At the r²SCAN level, Sc2Ni2Sn (Immm) shows a resistivity at 300 K of a square wire 8 nm wide in r2SCAN of 32.8 μΩ cm.
Experiment gives Rb2WS4 (Pnma) a volume of 29.87 Å³/atom (diffraction). According to r²SCAN, rubidium tetrathiotungstate (Pnma) has a volume of 31.1 Å³ per atom.